{"formula": "GeBi2Sb2S7", "sg": "P3m1, #156", "xc": "HSE06@PBE", "computed band gap [eV]": 0.9}
{"formula": "quartz (silica)", "sg": "P3121, #152", "case": "biaxially strained by -2% in the (0001) plane", "experimental value": "unstrained SiO2 (P3221): highest zone-centre phonon = 1157 cm⁻¹ (1.5 K, infrared reflectivity fit)", "xc": "DFT-PBE", "remark": "without LO-TO splitting", "highest zone-center phonon [cm-1]": 1132}
{"formula": "Al4Sb3N", "sg": "P-43m, #215", "xc": "DFT-PBEsol", "density of states within about 0.2 eV of the Fermi level [states/eV per atom]": 0.382}
{"formula": "pyrochlore lanthanum dititanate", "case": "biaxially strained by +1% in the (001) plane", "experimental value": "unstrained La2Ti2O7 (P21): volume = 12.65 Å³/atom (diffraction)", "xc": "DFT-r2SCAN", "volume [Å³/atom]": 13}
{"formula": "Mo3TaS5Te3", "sg": "Pm, #6", "case": "+1.6% uniaxial strain parallel to [100]", "xc": "PBE+D3(BJ)", "density of states within about 0.4 eV of the Fermi level [states/eV per atom]": 0.297, "energy relative to the unstrained cell [meV/atom]": 2.110, "uniaxial stress, positive in tension [GPa]": 2.285}
{"formula": "CuBiSrS3", "sg": "Cmcm, #63", "xc": "BLYP", "hole mass (harmonic mean over directions) [m_e]": 3.103}
{"formula": "AuCl (gold(I) chloride)", "sg": "I4/mmm, #139", "experimental value": "AuCl (I41/amd): formation enthalpy = -35.2 kJ/mol (298 K)", "xc": "rev-vdW-DF2", "formation energy [eV/atom]": 0.0}
{"formula": "Ag2HgSn", "sg": "F-43m", "xc": "PBE+D3(BJ)", "formation energy [eV/atom]": 0.1}
{"formula": "SnVS3Se", "sg": "P3m1, #156", "xc": "DFT (LDA)", "density of states within about 0.2 eV of the Fermi level [states/eV per atom]": 0.469, "spin polarisation near the Fermi level [%]": 63.64, "largest spin moment on one atom [μB]": 1.143}
{"formula": "SrMgF4 (strontium magnesium fluoride)", "sg": "P4/mmm, #123", "xc": "GW (G0W0 from PBE)", "computed smallest direct gap [eV]": 9.204}
{"formula": "CuGaCl4", "sg": "P2/m", "experimental value": "CuGaCl4 (P-42c): volume = 24.90 Å³/atom (288 K, diffraction)", "xc": "PBE+D3(BJ)", "volume [Å³/atom]": 21}
{"formula": "wurtzite zinc sulfide", "experimental value": "band gap = 3.89 eV (2H)", "xc": "PBE+D3(BJ)", "computed band gap [eV]": 2.2}
{"formula": "Y2AuAlTe5", "sg": "P3m1", "xc": "rev-vdW-DF2", "density of states within about 0.2 eV of the Fermi level [states/eV per atom]": 0.238}
{"formula": "TiSSe", "sg": "P-3m1, #164", "xc": "r²SCAN+D3(BJ)", "density [g/cm³]": 4.323, "mean distance to the nearest neighbour [Å]": 2.481, "lattice constant a [Å]": 3.464, "lattice constant c [Å]": 11.74, "mean distance from the Ti site to its 6 nearest neighbours [Å]": 2.481}
{"formula": "Ni2GeSi", "sg": "Pmc21", "case": "+3% biaxial strain in the (010) plane", "xc": "revPBE", "density of states within about 0.2 eV of the Fermi level [states/eV per atom]": 0.258}
{"formula": "Si3C2", "sg": "Cm, #8", "case": "+1.6% uniaxial strain parallel to [010]", "xc": "GFN1-xTB (tight binding)", "volume [Å³/atom]": 13}